Calculated properties

* Hf2ZrTiO8 (P-42m), -2.4% biaxial strain in the (001) plane: DFT (r2SCAN) electron effective mass 2.25 electron masses
* sphalerite (zinc sulfide): Stillinger-Weber (force field) volume 19.7 Å³ per atom; vs observed: volume 19.78 Å³/atom (diffraction)
* ScGaN2 (P4/mmm, No. 123), -0.8% [100] uniaxial strain: DFT (r2SCAN) calculated band gap 0.00 eV
* Ce3ZrO8 (P4/mmm): DFT-PBEsol shear modulus (Hill average) 83.87 GPa, Young's modulus (Hill average) 221.6 GPa, elastic constant C11 317.1 GPa, elastic constant C12 187.3 GPa, elastic constant C13 113.1 GPa
* Ga2SeS (R3m, No. 160): PBEsol+D3(BJ) (remark: without LO-TO splitting) highest zone-center phonon 343 cm⁻¹; vs observed: GaSe0.5S0.5 (alloy, layered hexagonal, P63/mmc): highest zone-centre phonon 340 cm⁻¹ (Raman spectroscopy)
* PtAu (Pm-3m, No. 221): DFT-PBE density of states within about 0.2 eV of the Fermi level 0.704 states/eV per atom, mean Fermi velocity 4.570 10⁵ m/s
* Hf2ZrSnO8 (R3m, No. 160): r²SCAN+D3(BJ)-ATM hole mass (harmonic mean over directions) 0.906 m_e
* BiSb3Se6 (R3m, No. 160), -3% equibiaxial strain in (0001): PBE+D3(BJ) volume 25.9 Å³ per atom
* CuCoNi2Al4 (Pmmm, No. 47): DFT-PBE density of states within about 0.2 eV of the Fermi level 0.463 states/eV per atom
* PtNiGeSi (Pmn21, No. 31), [100], [010] shear strain component = +0.75%: PET-OMat-S (machine-learned potential) energy relative to the unstrained cell 0.159 meV/atom, shear stress 0.484 GPa
* AlGaO3 (R3c, No. 161): HSE06@PBE calculated band gap 6.07 eV; vs observed: AlGaO3 (alloy, R-3c): band gap 6.45 eV (film, XPS energy-loss onset)
* HfZrTiN3 (I4mm, No. 107): SevenNet-l3i5 (machine-learned potential) lowest optical phonon at the zone centre (negative if imaginary) 122.1 cm⁻¹
* NbTaSiGe (Pmm2, No. 25), 10 GPa: DFT-PBEsol lattice constant a 3.130 Å, lattice constant b 8.058 Å, lattice constant c 4.861 Å, density 10.14 g/cm³, mean distance to the nearest neighbour 2.642 Å, mean distance from the Ta site to its 12 nearest neighbours 2.810 Å
* GeSc2SeTe3 (Imm2, No. 44): DFT-PBE electron effective mass 0.46 electron masses
* Cd3Cu3P4 (P-42m), at 8 GPa: DFT (r2SCAN) (remark: doubtful) density of states within about 0.2 eV of the Fermi level 0.471 states/eV per atom
* InAlO3 (R32), +2% biaxial strain in the (10-10) plane, other dimensions held: DFT (LDA) calculated smallest direct gap 2.390 eV